DFT results

1. hexagonal antiperovskite Ba3NaN: DFT-PBEsol density of states within about 0.4 eV of the Fermi level 0.780 states/eV per atom
2. FeB-type titanium monosilicide (Pnma), (0 0 1) facet, d_slab = 5.0 Å: DFT-PBE (remark: doubtful: it includes the strain energy of another functional's geometry) surface energy 2.46 J/m2
3. CoNi2Si6 (P-3m1), neutral Ni vacancy, 36-atom cell, from the pure elements: DFT-PBE defect formation energy 2.45 eV
4. rock salt strontium sulphide, (1 1 0) facet, d_slab = 12.7 Å: DFT-PBEsol theoretical band gap 2.01 eV; vs measured: bulk SrS (Fm-3m): band gap = 4.1 eV
5. WV (Cmmm), (1 0 0) facet, d_slab = 7.7 Å: DFT-PBE work function 3.98 eV
6. indium(III) fluoride (R-3c), Pb_In center, substitution level 1/8: optB88-vdW net spin moment of the cell 1 μB, largest spin moment on one atom 0.290 μB
7. CuBaP (P63/mmc): DFT-PBE (remark: doubtful: it includes the strain energy of another functional's geometry) energy of formation -0.78 eV/atom
8. CuAu3Ag2Sn2 (Pn-3m): DFT-PBEsol (remark: doubtful: the cell and its end members may not have kept one structure) energy of mixing from Cu2AgSn and Au2AgSn in the Fm-3m structure 27.38 meV/atom
9. InNi2La2 (P4/mbm): DFT-r2SCAN density of states within about 0.2 eV of the Fermi level 0.662 states/eV per atom
10. tetragonal hafnium dioxide, (1 0 0) facet, d_slab = 5.4 Å: SevenNet-l3i5 (machine-learned potential) surface energy 1.69 J/m2
11. ordered Sn0.75Si0.25S2 (C2/m): PBE+D3(BJ) (remark: doubtful) hole mass (harmonic mean over directions) 0.963 m_e
12. WNbO4, (010)-cut slab, film thickness ca. 11 Å, Miller indices {110} referred to the underlying tetragonal lattice: DFT-PBE theoretical band gap 0.00 eV